Within r2SCANh, monoclinic ZnWO<sub>4</sub> is found to have a net moment of 0.00 μB per atom.
Within DFT (PBE), YCo<sub>2</sub>B<sub>2</sub> (Fddd, #70) is found to have a shear modulus of 56.3 GPa and a Young's modulus of 152 GPa.
Within DFT (r2SCAN), NaHgIn (P6<sub>3</sub>/mmc, #194) is found to have a net moment of 0.00 μB per atom.
Within DFT (r2SCAN), Tl<sub>2</sub>HgF<sub>6</sub> (F-43m, #216) is found to have a net moment of 0.00 μB per atom.
BeClF (P2<sub>1</sub>/c, #14) was studied in r2SCANh, where its volume equals 19.3 Å³ per atom.
Na<sub>2</sub>CuF<sub>4</sub> (I4/mmm, #139) was studied in DFT (r2SCAN), where its largest atomic moment equals 0.66 μB, its magnetisation equals 0.00 T, its size of the spin polarisation at Fermi level equals 0.0 % and its lead of parallel spins over the best other order equals -43 meV per magnetic atom.
Within evGW0 from PBE, RbSnF<sub>3</sub> (P2<sub>1</sub>/m, #11) is found to have a least direct gap by evGW0 of 6.45 eV.
Within DFT (r2SCAN), Na2SrCo(PO4)2 (P21/c) (element: Na) is found to have an energy above rivals once emptied of Na of 37 meV per atom.
Ba<sub>2</sub>Zr<sub>3</sub>F<sub>16</sub> (P-1, #2) was studied in PBE0, where its net moment equals 0.00 μB per atom.
Within DFT (r2SCAN), Al<sub>2</sub>Si<sub>2</sub>O<sub>5</sub>F<sub>4</sub> (P1, #1) is found to have a density of 3.12 g/cm³ and a cohesive energy of 6.01 eV/atom.
Within DFT (r2SCAN), LaPt<sub>2</sub>Tl (Pmma, #51) is found to have a volume of 22.9 Å³ per atom.
Within r2SCAN+rVV10, Tl<sub>3</sub>FeF<sub>6</sub> (P2<sub>1</sub>/c, #14) is found to have an energy of formation of -2.24 eV per atom.
ErK3O3 (C2/m) was studied in DFT (r2SCAN), where its volume equals 21.0 Å³ per atom.
Within DFT (r2SCAN), Tl<sub>2</sub>SrMoO<sub>5</sub> (I4mm, #107) is found to have a net moment of 0.00 μB per atom.
Within PBEsol+DMFT at 600 K with a fixed double counting, paramagnetic, Mn<sub>2</sub>ZnPo<sub>4</sub> (Fd-3m, #227) (double counting: fixed, kelvin: 600) is found to have a paramagnet's gap by DMFT of 0.0 eV, a paramagnet's largest lasting local moment along one axis by DMFT of 3.9 μB and a largest instantaneous local moment along one axis by DMFT of 3.98 μB.
RbScInSe<sub>3</sub> (C2/m, #12) was studied in DFT (r2SCAN), where its net moment equals 0.00 μB per atom.
Within DFT (PBE), LaPt<sub>2</sub>AlSi (I4mm, #107) is found to have a net moment of 0.00 μB per atom.
As measured, MgRh2O4 (Fd-3m) has a volume of 11.08 Å³/atom (diffraction). Within DFT (PBE), spinel MgRh<sub>2</sub>O<sub>4</sub> (Fd-3m, #227) (NM calculation) is found to have a volume of 11.4 Å³ per atom.
Within r2SCAN+rVV10, Tl<sub>2</sub>ZnFe(CN)<sub>6</sub> (Fm-3m, #225) is found to have a net moment of 0.00 μB per atom.
Experimentally, BeF2 (amorphous, vitreous) has a density of 2 g/cm³. Experimentally, BeF2 (cristobalite) has a cohesive energy of 4.94 eV per atom. BeF<sub>2</sub> (I4<sub>1</sub>32, #214) was studied in DFT (r2SCAN), where its density equals 1.11 g/cm³, its energy above competing phases equals 104 meV/atom and its cohesive energy equals 5.25 eV/atom.
Within DFT (r2SCAN), ScCrO3 (R3c) is found to have a calculated band gap of 2.67 eV.
LiAl(CN<sub>2</sub>)<sub>2</sub> (Pmma, #51) was studied in DFT (r2SCAN), where its net moment equals 0.00 μB per atom.
Si<sub>3</sub>ON<sub>3</sub>H (Cc, #9) was studied in DFT (r2SCAN), where its density equals 2.41 g/cm³, its energy above competing phases equals 24 meV/atom and its cohesive energy equals 5.59 eV/atom.
Na<sub>2</sub>Cu<sub>8</sub>Se<sub>5</sub> (C2, #5) was studied in hybrid DFT (HSE06), where its energy of formation equals -0.43 eV per atom.